First-principles data

orthorhombic NdGaO3, +2% biaxial strain in the (001) plane; DFT-PBEsol; mean atomic volume: 11.7 A^3/atom; vs observed: unstrained NdGaO3 (Pnma): volume 11.44 Å³/atom (diffraction)
CdAl2O4 (space group P-42m); GW (G0W0 from r2SCAN); theoretical E_gap: 4.81 eV